DFT results

NbOCl3 (niobium oxide trichloride) (space group P-42_1m, No. 113) by r²SCAN+D4 -> V/N 24 Å3/atom; vs measured: volume = 23.43 Å³/atom (diffraction)